DFT results

DFT-PBEsol gives Fe2 Hf3 Ni1 [No. 139] (I4/mmm ordering, 56% unlike pairs) a formation energy from the elements of -0.4 eV/atom.

rev-vdW-DF2 predicts that Pt1 S8 Se2 Sn4 [No. 156] has a formation energy from the elements of -0.5 eV/atom.

PBEsol+SOC gives Rh1 Te1 V1 [No. 216] a magnetic moment of 0.7 μB per atom.

DFT-r2SCAN predicts that Bi1 Mn2 Na3 O6 [No. 12] (external pressure of 15 GPa) has a cell volume per atom of 11 A^3/atom.

DFT-PBEsol gives Ir1 K4 S4 [No. 12] (remark: not the ground state; without LO-TO splitting) an ω_max(Γ) of 380 cm^-1.

mBJ predicts that brannerite-type ZnV2O6 (uniaxial ε_[001] = +2%, ε_⊥ = 0) has a calculated minimum vertical band gap of 2.781 eV. Experiment gives unstrained ZnV2O6 (C2/m) a smallest direct gap of 2.6 eV (powder, diffuse reflectance).

PET-MAD-S 1.6 (machine-learned potential) predicts that FrKNaP [P-3m1] has a formation energy from the elements of -0.4 eV/atom.

LAK gives Nb1 O8 Ti1 V2 [No. 10] (external pressure of 2.5 GPa) a magnetic moment of 0.2 μB per atom.

GLLB-SC gives Cd1 S1 [No. 186] an electron band mass of 0.17 m_e. As measured, Cd1 S1 (phase not stated) has an electron mass of 0.2 m_e (isotropic).

MACE-MPA-0 (machine-learned potential) predicts that Cr1 Fe3 Ni1 Pt1 [No. 25] (external pressure of 2.5 GPa) has a cell volume per atom of 12 A^3/atom.

DFT-HSE06 gives Ba2 Ni1 Pt1 Sb2 [No. 187] a lowest Γ-point phonon frequency excluding acoustic modes (imaginary reported as negative) of -73.68 cm^-1.

DFT-PBEsol gives TiRuAs2O8 [Amm2] a DOS near E_F (about ±0.4 eV) of 0.339 states/eV per atom.

PET-OMAD-S (machine-learned potential) predicts that GaAlP2 [Pmm2] has a formation energy from the elements of -0.5 eV/atom.

DFT-PBEsol gives Bi1 K1 O6 Zr2 [No. 146] a median photon energy of the optical transitions of 6.387 eV.

HSE06+D3 predicts that C3H12InN [No. 160] has a ρ of 1.654 g/cc, a mean NN distance of 1.265 Å, an a of 9.163 Å, a lattice parameter c of 7.332 Å and a ⟨d_NN⟩ (In site, 3-fold coordination) of 1.735 Å.

GFN1-xTB (tight binding) predicts that Al7 As6 Ga1 P2 [No. 6] (+2% equibiaxial strain in (100), other strain components zero) has a strain energy of 7.890 meV atom⁻¹ and an avg. in-plane stress (+ = tension) of 2.767 GPa.